Computed values

- Mg2C (space group Fm-3m), -2% uniaxial strain along [111]: HSE06 hybrid DFT lattice parameter along the a axis 5.394 Å, density 2.567 g/cc, ⟨d_NN⟩ 2.296 Å, shortest bond length from C to its first coordination sphere 2.296 Å, distance from C to its farthest first-shell neighbor 2.349 Å, average transverse strain 0.496 % [experiment: unstrained Mg2C (cubic, Fm-3m): density = 2.503 g/cm³]
- C10H8BCl2N2 (space group P-1, No. 2), at 1 GPa: HSE06+D3 lattice parameter along the a axis 6.766 Å, lattice constant b 8.519 Å, c-axis lattice parameter 9.103 Å, density 1.651 g/cc, ⟨d_NN⟩ 1.217 Å, shortest bond length from N to its first coordination sphere 1.347 Å [experiment: C10H8BCl2N2 (P-1): a = 6.899, b = 8.749, c = 9.278 Å (100 K, X-ray diffraction, on the paper's own axes)]
- In2Cu2S3Te (space group C2, No. 5), at 2 GPa: HSE06 hybrid DFT lattice parameter along the a axis 12.73 Å, lattice constant b 5.676 Å, c-axis lattice parameter 5.655 Å, density 5.271 g/cc, ⟨d_NN⟩ 2.388 Å, shortest bond length from In to its first coordination sphere 2.470 Å
- Pd2In3 (space group P-3m1), -2.4% biaxial strain in the (0001) plane: r2SCAN meta-GGA lattice parameter along the a axis 4.451 Å, c-axis lattice parameter 5.666 Å, density 9.520 g/cc, ⟨d_NN⟩ 2.740 Å, shortest bond length from Pd to its first coordination sphere 2.714 Å, distance from Pd to its farthest first-shell neighbor 3.106 Å [experiment: unstrained Pd2In3 (P-3m1): a = 4.537, c = 5.508 Å]
- CsPH (space group P1): HSE06 hybrid DFT lattice parameter along the a axis 5.561 Å, lattice constant b 6.559 Å, c-axis lattice parameter 6.564 Å, density 2.750 g/cc, ⟨d_NN⟩ 1.967 Å
- ordered Ga0.875Al0.125S (space group P3m1, No. 156), -1% biaxial strain in the (0001) plane: HSE06+D3 lattice parameter along the a axis 3.542 Å, c-axis lattice parameter 31.92 Å, density 3.695 g/cc, ⟨d_NN⟩ 2.313 Å, shortest bond length from Al to its first coordination sphere 2.296 Å, distance from Al to its farthest first-shell neighbor 2.505 Å
- C22H12N2O2S (space group P-1, No. 2), at 2 GPa: rVV10 lattice parameter along the a axis 6.760 Å, lattice constant b 10.24 Å, c-axis lattice parameter 10.40 Å, density 1.747 g/cc, ⟨d_NN⟩ 1.205 Å, shortest bond length from O to its first coordination sphere 1.457 Å [experiment: C22H12N2O2S (P-1): a = 7.175, b = 10.612, c = 10.682 Å (173.1 K, X-ray diffraction, on the paper's own axes)]
- ZrHfSi4C6 (space group Cm, No. 8), -1% biaxial strain in the (001) plane: HSE06 hybrid DFT lattice parameter along the a axis 5.510 Å, lattice constant b 9.779 Å, c-axis lattice parameter 5.636 Å, density 5.284 g/cc, ⟨d_NN⟩ 1.918 Å, shortest bond length from Hf to its first coordination sphere 2.111 Å
- Zn3Hg3S4Se2 (space group P3m1, No. 156): HSE06 hybrid DFT lattice parameter along the a axis 4.062 Å, c-axis lattice parameter 20.15 Å, density 6.252 g/cc, ⟨d_NN⟩ 2.457 Å, shortest bond length from Zn to its first coordination sphere 2.335 Å, distance from Zn to its farthest first-shell neighbor 2.481 Å
- PdMn2Hf3 (space group P4/mmm, No. 123): r2SCAN meta-GGA lattice parameter along the a axis 3.189 Å, c-axis lattice parameter 9.596 Å, density 12.79 g/cc, ⟨d_NN⟩ 2.715 Å, shortest bond length from Hf to its first coordination sphere 2.663 Å, distance from Hf to its farthest first-shell neighbor 3.189 Å
- Al4Ga2N3As3 (space group Cm, No. 8), -2% uniaxial strain along [010]: r2SCAN meta-GGA lattice parameter along the a axis 18.75 Å, lattice constant b 3.463 Å, c-axis lattice parameter 6.219 Å, density 4.484 g/cc, ⟨d_NN⟩ 2.058 Å, shortest bond length from As to its first coordination sphere 2.304 Å
- Ir3Fe (space group Pm-3m, No. 221): DFT (PBEsol) lattice parameter along the a axis 3.769 Å, density 19.62 g/cc, ⟨d_NN⟩ 2.665 Å, shortest bond length from Fe to its first coordination sphere 2.665 Å, distance from Fe to its farthest first-shell neighbor 2.665 Å [experiment: a = 3.792 Å (chengdeite), density = 19.3 g/cm³ (chengdeite, X-ray density)]
- MoReTe4 (space group P-6m2), at 2 GPa: r2SCAN+rVV10 lattice parameter along the a axis 3.578 Å, c-axis lattice parameter 13.43 Å, density 8.837 g/cc, ⟨d_NN⟩ 2.697 Å, shortest bond length from Re to its first coordination sphere 2.670 Å, distance from Re to its farthest first-shell neighbor 2.670 Å
- ZnSnPb2Te4 (space group P4/mmm, No. 123), at 6 GPa: r2SCAN meta-GGA lattice parameter along the a axis 4.328 Å, c-axis lattice parameter 12.17 Å, density 8.077 g/cc, ⟨d_NN⟩ 2.961 Å, shortest bond length from Pb to its first coordination sphere 2.989 Å, distance from Pb to its farthest first-shell neighbor 3.095 Å
- V3B2 (space group P4/mbm, No. 127), +0.8% biaxial strain in the (001) plane: r2SCAN meta-GGA lattice parameter along the a axis 5.752 Å, c-axis lattice parameter 2.996 Å, density 5.845 g/cc, ⟨d_NN⟩ 2.094 Å, shortest bond length from B to its first coordination sphere 1.799 Å, distance from B to its farthest first-shell neighbor 1.799 Å [experiment: unstrained V3B2 (P4/mbm): a = 5.746, c = 3.032 Å, density = 5.83 g/cm³ (X-ray)]
- H2VO3 (space group C2/c, No. 15), spins ferromagnetic: r2SCAN+D3(BJ) lattice parameter along the a axis 10.43 Å, c-axis lattice parameter 6.012 Å, density 3.386 g/cc, interaxial angle β in the conventional cell 124.3 degrees [experiment: H2VO3 (duttonite, C2/c): density = 3.24 g/cm³ (calculated from X-ray cell)]
- Ca2CuF8 (space group C2/m): r2SCAN meta-GGA lattice parameter along the a axis 9.480 Å, lattice constant b 7.189 Å, c-axis lattice parameter 4.439 Å, density 3.457 g/cc, ⟨d_NN⟩ 1.976 Å, interaxial angle β in the conventional cell 110.1 degrees
- AlCu3 (space group P63/mmc, No. 194): r2SCAN meta-GGA lattice parameter along the a axis 5.159 Å, c-axis lattice parameter 4.188 Å, density 7.488 g/cc, ⟨d_NN⟩ 2.566 Å
- Ni12Co3Mn (space group P4/mmm, No. 123): DFT (PBEsol) lattice parameter along the a axis 3.475 Å, c-axis lattice parameter 13.94 Å, density 9.235 g/cc, ⟨d_NN⟩ 2.448 Å
- Al2Au2Ba (space group P4/nmm, No. 129), at 0.5 GPa: r2SCAN meta-GGA lattice parameter along the a axis 4.609 Å, c-axis lattice parameter 10.60 Å, density 8.632 g/cc, ⟨d_NN⟩ 2.817 Å, shortest bond length from Au to its first coordination sphere 2.632 Å, distance from Au to its farthest first-shell neighbor 2.705 Å
- C8H12O4 (space group P-1), at 4 GPa: r2SCAN+D3(BJ) lattice parameter along the a axis 5.404 Å, lattice constant b 5.600 Å, c-axis lattice parameter 5.919 Å, density 1.738 g/cc, ⟨d_NN⟩ 1.116 Å, shortest bond length from O to its first coordination sphere 0.973 Å
- Fe2CsAs2 (space group I4/mmm, No. 139): DFT (PBEsol) lattice parameter along the a axis 3.698 Å, c-axis lattice parameter 15.18 Å, density 6.312 g/cc, ⟨d_NN⟩ 2.560 Å [experiment: a = 3.902, c = 15.14 Å (tetragonal ThCr2Si2 type, single crystal, 300 K, four-circle X-ray diffraction)]
- GaAlIn2Se6 (space group R3m, No. 160), -0.75% uniaxial strain along [11-20]: r2SCAN+D3(BJ) lattice parameter along the a axis 3.917 Å, c-axis lattice parameter 57.47 Å, density 5.247 g/cc, ⟨d_NN⟩ 2.485 Å, shortest bond length from Ga to its first coordination sphere 2.340 Å, distance from Ga to its farthest first-shell neighbor 2.490 Å
- SrCaCu2As2 (space group P-3m1), -1.5% uniaxial strain along [0001]: r2SCAN meta-GGA lattice parameter along the a axis 4.217 Å, c-axis lattice parameter 8.131 Å, density 5.367 g/cc, ⟨d_NN⟩ 2.677 Å, shortest bond length from Ca to its first coordination sphere 3.089 Å, distance from Ca to its farthest first-shell neighbor 3.113 Å